* NiMo2O7 (#7): r2SCAN+U+rVV10 largest local moment 1.69 Bohr magnetons, volume magnetization μ_0M 0.00 T, min(E_non-FM) − E_FM -1 meV per magnetic atom
* GdScO3 (gadolinium scandate) (#63): DFT (r2SCAN) (remark: the magnetic order is undecided) largest local moment 6.85 Bohr magnetons, volume magnetization μ_0M 0.00 T, min(E_non-FM) − E_FM -0.3 meV per magnetic atom
* Mn3SiSe5 (#12): r2SCAN+rVV10 (remark: the magnetic order is undecided) largest local moment 4.27 Bohr magnetons, volume magnetization μ_0M 0.25 T, absolute spin polarisation at the Fermi level 94 %, min(E_non-FM) − E_FM -47 meV per magnetic atom
* WSeF2 (#56): r2SCAN+U+rVV10 largest local moment 1.39 Bohr magnetons, volume magnetization μ_0M 0.00 T
* NaFePd6 (#225): DFT (r2SCAN) largest local moment 3.54 Bohr magnetons, volume magnetization μ_0M 0.50 T, absolute spin polarisation at the Fermi level 39 %, min(E_non-FM) − E_FM 86 meV per magnetic atom
* FeO (P42/mmc): r2SCAN+U largest local moment 3.40 Bohr magnetons, volume magnetization μ_0M 0.00 T, min(E_non-FM) − E_FM -75 meV per magnetic atom; vs experimental value: FeO (Fm-3m): ordered moment 4.03 μB (for Fe, for the composition Fe₀.₉₉O, at 8 K, by neutron diffraction, on a powder)
* VSi2B2O8 (#147): r2SCAN+U largest local moment 2.37 Bohr magnetons, volume magnetization μ_0M 0.00 T, min(E_non-FM) − E_FM -2 meV per magnetic atom
* MnSb2Se5 (R-3m): r2SCAN+rVV10 largest local moment 3.68 Bohr magnetons, volume magnetization μ_0M 0.18 T, absolute spin polarisation at the Fermi level 86 %, min(E_non-FM) − E_FM 4 meV per magnetic atom
* perovskite InCrO3: DFT (r2SCAN) largest local moment 2.38 Bohr magnetons, volume magnetization μ_0M 0.00 T, min(E_non-FM) − E_FM -23 meV per magnetic atom; vs experimental value: ordered moment 2.5 μB (for Cr, at 1.5 K, by neutron diffraction, on a polycrystal)
* ZrV2S5 (#5): r2SCAN+rVV10 largest local moment 1.93 Bohr magnetons, volume magnetization μ_0M 0.00 T, min(E_non-FM) − E_FM -16 meV per magnetic atom
* Mg2CoSe3 (#36): r2SCAN+rVV10 largest local moment 2.38 Bohr magnetons, volume magnetization μ_0M 0.00 T, min(E_non-FM) − E_FM -37 meV per magnetic atom
* CaMn2GeN4 (I-42m): DFT (r2SCAN) (remark: the magnetic order is undecided) largest local moment 3.10 Bohr magnetons, volume magnetization μ_0M 0.00 T
* CdCo3S4 (#215): DFT (r2SCAN) largest local moment 2.32 Bohr magnetons, volume magnetization μ_0M 0.00 T, min(E_non-FM) − E_FM -133 meV per magnetic atom
* La2YTi2N6 (#139): DFT (r2SCAN) (remark: the magnetic order is undecided) largest local moment 0.12 Bohr magnetons, volume magnetization μ_0M 0.04 T, absolute spin polarisation at the Fermi level 32 %, min(E_non-FM) − E_FM 0.0 meV per magnetic atom
* FeSb3O6 (P21/c): r2SCAN+U+rVV10 largest local moment 3.88 Bohr magnetons, volume magnetization μ_0M 0.00 T, min(E_non-FM) − E_FM -88 meV per magnetic atom
* CoMn2S3 (#8): r2SCAN+rVV10 largest local moment 4.04 Bohr magnetons, volume magnetization μ_0M 0.00 T